Formula & Space group & Case & Theory & Remark & Result & measured \\
\hline
SnGeSi$_2$P$_4$ & I-4 & - & LDA & - & theoretical band gap 0.00 eV & - \\
InGaSe$_3$ & R32 & at the lattice parameters of InGaS$_3$ & HSE06+D3(BJ)-ATM & - & theoretical band gap 0.98 eV & - \\
2H-CuGaO2 & P63/mmc & - & PBEsol & - & density 6.303 g/cm³; mean distance to the nearest neighbour 1.879 Å; lattice constant a 2.967 Å; lattice constant c 11.42 Å; shortest distance from Cu to another atom 1.842 Å & CuGaO2 (R-3m): density = 6.034 g/cm³ (X-ray) \\
InSc2BN4 & Cm & +1.5% biaxial strain in the (010) plane & PBEsol & doubtful & mean electronic relative permittivity 8.364; long-wavelength refractive index (mean over directions) 2.892 & - \\
YIn$_3$Si$_2$ & P6/mmm & - & PET-OMat-S (machine-learned potential) & - & formation energy 0.17 eV per atom & - \\
BVCSn & P3m1 & - & PBE & - & density of states within about 0.2 eV of the Fermi level 0.559 states/eV per atom; mean Fermi velocity 2.467 10⁵ m/s & - \\
ThPdSn & F-43m & - & AM05 & doubtful & hole mass (harmonic mean over directions) 0.290 m_e & - \\
ScInSe$_3$ & P3m1 & - & r2SCAN+D3(BJ) & - & density 4.756 g/cm³; mean distance to the nearest neighbour 2.584 Å; lattice constant a 4.056 Å; lattice constant c 9.721 Å; mean distance from the Se site to its first shell of neighbours 2.607 Å & - \\
Mo$_4$S$_3$Te$_5$ & Cm & ε_[010] = -2.4%, uniaxial & r2SCAN+rVV10 & - & lattice constant a 28.38 Å; lattice constant b 3.317 Å; lattice constant c 5.901 Å; density 6.796 g/cm³; mean distance to the nearest neighbour 2.530 Å; shortest distance from Te to its first shell of neighbours 2.690 Å & - \\
Li$_6$CdTl$_5$ & P3m1 & - & PBEsol & - & density 8.083 g/cm³; mean distance to the nearest neighbour 2.915 Å; lattice constant a 4.773 Å; lattice constant c 12.25 Å; mean distance from the Tl site to its first shell of neighbours 3.115 Å & - \\
Cs$_3$Rb$_3$O$_2$Br$_2$ & Fmmm & - & SevenNet-l3i5 (machine-learned potential) & - & volume 37.9 Å³ per atom & - \\
rock-salt LaAs & Fm-3m & +4.5% biaxial strain in the (001) plane & revPBE & - & volume 32.5 Å³ per atom & unstrained LaAs (Fm-3m): volume = 29.09 Å³/atom (diffraction) \\
wurtzite SiGe & P6$_3$mc & - & r2SCAN & - & volume 21.4 Å³ per atom & - \\
CoNiSi$_2$ & Pmc2$_1$ & - & PBEsol & - & density of states within about 0.2 eV of the Fermi level 0.336 states/eV per atom & - \\
Ba$_2$PbSnO$_6$ & P4/mmm & - & vdW-DF2 & doubtful & density of states within about 0.2 eV of the Fermi level 0.271 states/eV per atom & - \\
Y2Re4SiGeC2 & Amm2 & - & r2SCAN & - & volume 15.8 Å³ per atom & - \\
YTaBr7Cl & P1 & - & r2SCANh & - & theoretical band gap 2.32 eV & - \\
CrAl$_3$O$_6$ & R3 & at p = 6 GPa & PBE & doubtful: the k-points may have missed a band edge, or a crossing of bands & electron effective mass 2.82 electron masses & - \\
trigonal Se & P3221 & +1.6% uniaxial strain along [11-20], other dimensions held & WC & - & theoretical band gap 0.43 eV & unstrained Se (P3121): band gap = 1.81 eV \\
cubic perovskite BaTiO$_3$ & - & optimized from Pm-3m input geometry & PBEsol & - & formation energy -3.22 eV per atom & BaTiO3 (P4mm): formation enthalpy = -1659.8 kJ/mol (298 K) \\
NbWS2Te2 & P-6m2 & -3.6% biaxial strain in the (0001) plane, other dimensions held & rev-vdW-DF2 & - & theoretical band gap 0.00 eV & - \\
Ni3Zn2Al & P4/mmm & +1.2% uniaxial strain along [110] & PET-OMAD-S (machine-learned potential) & - & volume 11.6 Å³ per atom & - \\
NaCrO$_2$ & C2/m & +3.38% [010]/[001] shear strain & r2SCAN & - & magnetic moment 0.00 μB per atom & - \\
CrNbO$_4$ & I-4m2 & ε$_{biax}$ = +3% in the (001) plane & revTPSS & - & largest spin moment on one atom 2.801 μB & - \\